* orthorhombic TaCoSi in #63: PET-OMat-S (machine-learned potential) (remark: without LO-TO splitting) highest optical phonon frequency at Γ 462 cm^-1
* scheelite-type CaMoO4 in I41/a, +4.5% shear strain between [110] and [001]: GW (G0W0 from PBE) calculated lowest direct band-gap energy E_dir 5.591 eV [experiment: unstrained CaMoO4 (tetragonal scheelite, I41/a): band gap = 4.5 eV (single crystal, optical absorption)]
* trigonal Hf2CoCu3Al2 in #156, +0.8% [11-20] uniaxial strain: r2SCAN meta-GGA atomic volume 14.8 Å^3/atom
* cubic NaTlGeF6 in #216: DFT (PBEsol) compression modulus 36 GPa
* tetragonal LiCu2SbS4 in #121: N12 me* 0.20 m₀
* hexagonal U2Mn in #191: DFT (PBEsol) formation energy -0.03 eV atom⁻¹
* tetragonal ordered CoNiGe0.5Si0.5 in #99: DFT (PBEsol) density 8.209 g cm⁻³, mean nearest-neighbor separation 2.255 Å, lattice constant a 3.387 Å, c-axis lattice parameter 5.923 Å, mean Co-site bond distance (CN = 13) 2.664 Å
* rhombohedral Ca2Rh3Pt in #166: PET-OMat-S (machine-learned potential) atomic volume 18.2 Å^3/atom